Simulation summary

Compound & Space group & Theory & Formation enthalpy [eV atom⁻¹] & measured \\
\hline
Cr2SiO4 & Fddd & SCAN & -2.4 & - \\
ZrSnS3 & Pnma & r2SCAN+D4 & -1.3 & - \\
CePt2 & Fd-3m & B3LYP & -1.3 & - \\
Na2Zn3(SeO3)4 & C2/c & optB88-vdW & -1.3 & - \\
Ca12Al14O33 & I-4 & BEEF-vdW & -3.1 & Ca12Al14O33 (I-43d): formation enthalpy -19414 kJ/mol (298 K) \\
B2 ScAg & - & r2SCAN+D4 & -0.3 & formation enthalpy -52.5 kJ/mol, or -0.272 eV/atom \\
rhombohedral LaAlO3 & - & r2SCAN+D3 & -3.7 & formation enthalpy -1801.6 kJ/mol (perovskite, 298 K) \\
NbRh3 & Pm-3m & r2SCAN+rVV10 & -0.6 & - \\